Computed values

| Compound | Space group | Method | Calculated VBM–CBM gap [eV] | experiment |
|---|---|---|---|---|
| trigonal SrCd₂P₂ | P-3m1, #164 | AM05 | 0.8 | band gap 1.29 eV (a direct gap, at 298 K, by photoluminescence, on a powder) |
| rhombohedral Cd₂SnGeO₆ | R3, #146 | HSE06 | 2.1 | - |